r2SCAN meta-GGA gives alpha-zinc orthovanadate a net magnetic moment of 0.00 μB/atom.
r2SCAN meta-GGA predicts that orthorhombic bismuth niobate (shear strain of +3% between the [100] and [010] directions) has a hole mass (harmonic mean over directions) of 2.852 m_e, an energy relative to the unstrained cell of 1.049 meV/atom and a shear stress of 0.833 GPa.
PBE0@PBE predicts that ZnCdSn2O6 (R3) (at 10 GPa) has a calculated band gap of 3.95 eV.
PET-OMAD-S (machine-learned potential) predicts that InPS4 (I-4, no. 82) has a volume of 24.0 Å³/atom. When InPS4 (I-4) is measured, the volume is 23.87 Å³/atom (diffraction).
MACE-MPA-0 (machine-learned potential) predicts that AgGaS2 (I-42d) (on the lattice of AgGaSe2) has an elastic constant C44 of 25.98 GPa, a Poisson's ratio (Hill average) of 0.220, a longitudinal speed of sound in a polycrystal of 3.649 km/s, a transverse speed of sound in a polycrystal of 2.186 km/s and an elastic Debye temperature of 243.5 K. As measured, unstrained AgGaS2 (I-42d) has a Poisson's ratio of 0.37 and a Debye temperature of 255 K (T → 0 K). As measured, unstrained AgGaS2 (tetragonal, I-42d) has a C44 of 24.1 GPa (single crystal, 298 K).
r2SCAN+rVV10 predicts that Sr4Al2TaNbO12 (I4/mmm, no. 139) (remark: doubtful) has a hole mass (harmonic mean over directions) of 1.365 m_e.
rev-vdW-DF2 predicts that PbTiCSe (R3m, no. 160) ((0001) biaxial strain, ε_∥ = +1.5%, ε_⊥ = 0) has a mean distance to the nearest neighbour of 2.169 Å, a shortest distance from Ti to its first shell of neighbours of 1.849 Å and a longest distance from Ti to its first shell of neighbours of 1.849 Å.
DFT-LDA gives LiIrGa2 (Fm-3m) a bulk modulus of 150 GPa.
PBE+D3(BJ) predicts that InB6N7 (Fmm2, no. 42) has a mean electron effective mass of 0.53 m_e.
GGA-PBE predicts that Ti5Nb (Pmmm, no. 47) ((010) biaxial strain, ε_∥ = +2.4%, ε_⊥ = 0) has a mean distance to the nearest neighbour of 2.913 Å, a shortest distance from Ti to its first shell of neighbours of 2.891 Å and a longest distance from Ti to its first shell of neighbours of 3.123 Å.
GGA-PBE gives Mg2CdZnS4 (R-3m, no. 166) (remark: doubtful) a hole mass (harmonic mean over directions) of 1.074 m_e.
PBE+D3(BJ) gives ScB5N6 (R32) (on the lattice of AlB5N6) a mean distance to the nearest neighbour of 1.477 Å and a mean distance from the Sc site to its 3 nearest neighbours of 1.914 Å.
MACE-MPA-0 (machine-learned potential) gives Sr2HfTiO6 (P4/m) (+0.75% biaxial strain in the (001) plane) a volume of 13.2 Å³/atom.
DFT-LDA predicts that Y2HfSiO7 (Cm, no. 8) has a mean electron effective mass of 0.48 m_e.
r2SCAN meta-GGA predicts that ordered AlSb0.25As0.75 (P-43m, no. 215) has a mean electron effective mass of 0.20 m_e.
GGA-PBEsol gives Hf3Ti2NbN6 (Amm2, no. 38) a longest distance from Ti to its first shell of neighbours of 2.249 Å.